Simulation summary

With SevenNet-0 (machine-learned potential), we obtain for Ni incorporated on the Al sublattice (Ni(Al)) in orthorhombic CuHg2AlTe4 (space group Pmn21) (1-in-4 replacement) a substitutional energy of 1.09 eV.

With PBEsol, we obtain for Zr4SnC2Se (space group P-6m2) a bulk modulus B of 149 GPa.

With M05, we obtain for Se substituting for Cl (site 1 of 2) in Cs2NbOCl5 (space group I4mm) (1 in 20) a computed largest energy gap near the Fermi level of 2.544 eV, a computed energy of the lowest unoccupied state relative to the highest occupied state of 2.544 eV, a total magnetization of the cell of 1 Bohr magnetons and a largest single-site spin moment (m_max) of 0.533 Bohr magnetons.

Calculations on the (100) surface of Rh2CoSe6 (space group C2/m) (9.1 Å film) with HSE06 (remark: doubtful: it includes the strain energy of another functional's geometry) yield an E_surf of 0.75 J/m^2.

Calculations on tetragonal Nb5Ir4Pd(101) (space group P4/mmm) (film thickness 8.4 Å) with PBEsol yield an E_surf of 2.93 J/m^2.

Calculations on Cd incorporated on the Ga sublattice (Cd(Ga)) (site 1 of 4) in rhombohedral InGa4NAs4 (space group R3m) (1-in-16 replacement) with AM05 (remark: doubtful: it includes the strain energy of another functional's geometry) yield a substitutional energy of 1.27 eV.

With HSE06, we obtain for tetragonal TaPd(101) (space group P4/mmm) (film thickness 11.5 Å) (remark: doubtful: it includes the strain energy of another functional's geometry) an E_surf of 2.32 J/m^2.

With PET-OMat-S (machine-learned potential), we obtain for hexagonal Sc2SnN (space group P63/mmc) (remark: without LO-TO splitting) a highest-frequency Γ mode without LO–TO splitting of 457 cm-1.

Calculations on IrRh2Zn (space group I-4m2) with PBEsol yield a Debye temperature (elastic) of 398.3 K.

Calculations on a neutral vacancy on the In sublattice (V(In)) (site 3 of 4) in orthorhombic In4Ga2PAs5 (space group Pmm2) (relative to the pure elements, supercell of 24 atoms) with LDA (remark: doubtful: it includes the strain energy of another functional's geometry) yield an energy of formation of 3.66 eV.

Calculations on the (110) surface of Nb5Cr4Fe (space group P4/mmm) (6.5 Å film) with HSE06 yield an electronic DOS in a window of about ±0.2 eV centered on the Fermi energy of 0.545 states/eV per atom, a spin polarization around the Fermi energy of -16.12 % and a largest single-site spin moment (m_max) of 3.263 Bohr magnetons.

Calculations on Mn substituting for Cu in CsCu3O2 (space group P-3m1) (1 in 18) with PBEsol yield a substitutional energy of 0.32 eV.

Calculations on the (001) surface of La2GaN3 (space group C2/c) (11.9 Å film) with HSE06 yield an E_surf of 1.31 J/m^2.

Calculations on a (110)-oriented film of Sc2PdCu2 (thickness: approx. 12 Å, indexing: ordered cell, substitution: Au for outermost Cu) with HSE06 yield an electron work function of 3.91 eV.

Calculations on NbPtSi (space group Pnma) with r2SCAN yield a cell length a of 6.464 Å, a lattice parameter b of 3.819 Å and a c-axis length of 7.385 Å. As measured, it has a = 6.411, b = 3.817, c = 7.356 Å (powder XRD, on the paper's own axes).

Calculations on monoclinic Mg5Pt2(001) (space group C2/c) (film thickness 11.2 Å) with SevenNet-l3i5 (machine-learned potential) yield an E_surf of 0.88 J/m^2.

Calculations on S incorporated on the O sublattice (S(O)) (4-fold site) in rhombohedral BaCoSe2O8 (space group R-3) (1-in-24 replacement) with r2SCAN yield a substitutional energy of 2.56 eV.

Calculations on monoclinic NiVO4(001) (space group C2/m) (film thickness 18.0 Å) with PBEsol (remark: doubtful) yield an electron work function of 6.29 eV.

With HSE06, we obtain for Ti incorporated on the Ga sublattice (Ti(Ga)) in wurtzite gallium mononitride (1-in-24 replacement) (remark: doubtful: it includes the strain energy of another functional's geometry) a substitutional energy of -0.75 eV.

Calculations on tetragonal Pt4Au5 (space group I4/mmm) with r2SCAN yield a cell length a of 8.626 Å, a c-axis length of 3.985 Å, a crystal density of 19.77 g/cm^3, a mean nearest-neighbour (NN) spacing of 2.803 Å and a min. internuclear distance of 2.762 Å.

With PBEsol, we obtain for Ag incorporated on the Mg sublattice (Ag(Mg)) in tetragonal MgSc2Au (space group P4/mmm) (12.5% Ag substitution) an electronic DOS in a window of about ±0.4 eV centered on the Fermi energy of 0.758 states/eV per atom.

With GAM, we obtain for Y substituting for Ca in Ca2Pd3Al4Ge (space group P-4m2) (1 in 8) (remark: doubtful: it includes the strain energy of another functional's geometry) a substitutional energy of -1.19 eV.

With r2SCAN, we obtain for tetragonal SrAu2ZnSn(100) (space group I-4m2) (film thickness 11.0 Å) an electronic DOS in a window of about ±0.2 eV centered on the Fermi energy of 0.443 states/eV per atom.

With HISS+SOC, we obtain for tetragonal ordered PbS0.25Se0.5Te0.25(110) (space group P4/mmm) (film thickness 12.3 Å) a valence band maximum below the vacuum level of 4.73 eV.